{"compound": "Sr2RuZrO6", "space_group": "P4/mmm, tetragonal", "method": "SevenNet-l3i5 (machine-learned potential)", "bulk modulus B0 [GPa]": 161}
{"compound": "KAlSe2", "space_group": "I4/mcm, tetragonal", "method": "DFT (PBEsol)", "C33 [GPa]": 90.93, "C44 [GPa]": 15.17, "Poisson's ratio (Hill)": 0.237, "polycrystalline longitudinal sound velocity [km s⁻¹]": 3.682, "vt (polycrystal) [km s⁻¹]": 2.162, "θD from the mean sound velocity [K]": 242.7}
{"compound": "C14H12F4I2N2", "space_group": "P2_1/c, monoclinic", "method": "r²SCAN+D3(BJ)", "remark": "doubtful", "electron effective mass [m₀]": 2.71}
{"compound": "C2H18CdN2O12S2", "space_group": "P-1", "system": "-0.8% biaxial strain in the (001) plane", "method": "HSE06+D3", "cell length a [Å]": 6.812, "b [Å]": 7.162, "c [Å]": 7.378, "crystallographic density Dx [g/cm3]": 2.252, "average distance from each atom to its closest neighbor [Å]": 1.176, "shortest O–neighbor distance in the first coordination shell [Å]": 0.977, "measured": "C2H18CdN2O12S2 (P-1): a = 6.911, b = 7.306, c = 7.363 Å (single crystal, 293 K, single-crystal X-ray diffraction, on the paper's own axes)"}
{"compound": "m-hafnium(IV) oxide", "system": "-2.25% biaxial strain parallel to (001)", "method": "GW (G0W0 from PBE)", "theoretical Eg^dir [eV]": 5.785, "measured": "unstrained HfO2 (monoclinic, P21/c): smallest direct gap = 5.61 eV (powder, 300 K, diffuse reflectance)"}
{"compound": "BaPd2S4", "space_group": "P2_1/m, monoclinic", "system": "+0.8% biaxial strain parallel to (001)", "method": "DFT (r2SCAN)", "direction-averaged hole mass mh (harmonic mean) [m₀]": 1.377, "total energy per atom referenced to zero strain [meV atom⁻¹]": 0.625, "average in-plane normal stress (+ tensile, − compressive) [GPa]": 0.611}
{"compound": "chalcopyrite cadmium tin diarsenide", "system": "+3% biaxial strain parallel to (001)", "method": "sX-LDA", "average volume per atom [Å³ per atom]": 28}
{"compound": "CaIn2As", "space_group": "P4/mmm", "method": "hybrid DFT (HSE06)", "density of states within about 0.2 eV of the Fermi energy [states/eV per atom]": 0.339, "⟨vF⟩ [10⁵ m/s]": 9.000}
{"compound": "beta-trilithium tantalate", "system": "ε_[001] = +2%, uniaxial", "method": "DD-RSH-CAM", "theoretical band-gap energy [eV]": 7.8, "measured": "unstrained Li3TaO4 (C2/c): smallest direct gap = 4.85 eV (diffuse reflectance)"}
{"compound": "W2VS3Se3", "space_group": "Cm, monoclinic", "system": "-1.5% biaxial strain parallel to (100)", "method": "r²SCAN+D3(BJ)", "cell length a [Å]": 15.59, "b [Å]": 3.194, "c [Å]": 7.238, "crystallographic density Dx [g/cm3]": 7.460, "average distance from each atom to its closest neighbor [Å]": 2.410, "shortest W–neighbor distance in the first coordination shell [Å]": 2.381}
{"compound": "Nb2MoWS8", "space_group": "Pmm2, orthorhombic", "method": "DFT-LDA", "density of states within about 0.4 eV of the Fermi energy [states/eV per atom]": 0.516}
{"compound": "Pb7SnS6Se2", "space_group": "P2/m, monoclinic", "system": "+3% biaxial strain parallel to (100)", "method": "hybrid DFT (HSE06)", "theoretical Eg^dir [eV]": 0.483, "total energy per atom referenced to zero strain [meV atom⁻¹]": 15.12, "average in-plane normal stress (+ tensile, − compressive) [GPa]": 2.928}